Computed values

| Compound | Symmetry | Case | Theory | Theoretical band gap [eV] | expt. |
|---|---|---|---|---|---|
| ordered Cs0.5K0.5NaTe | P4mm | -1.2% biaxial strain in the (110) plane | DFT-r2SCAN | 2.49 | - |
| Sr2OI2 | Ibam | +2% biaxial strain in the (100) plane | HSEsol+SOC | 3.99 | - |
| Cs2MgI3Cl | Immm | - | DD-RSH-CAM | 5.46 | - |
| Nb10SnPb | C2/m | -0.75% uniaxial strain along [100] | HSEsol | 0.00 | - |
| WPt2SSe5 | P3m1 | - | DFT-HSE06 | 0.00 | - |
| YZrIr2Al | I-4m2 | +2.4% uniaxial strain along [001] | mBEEF | 0.00 | - |
| Ca3WO6 | C2/m | +3% uniaxial strain along [100] | DFT-PBEsol | 3.05 | unstrained Ca3WO6 (P21/c): band gap = 3.6 eV (powder, diffuse reflectance) |
| Y2ScIn2 | Immm | - | TM | 0.00 | - |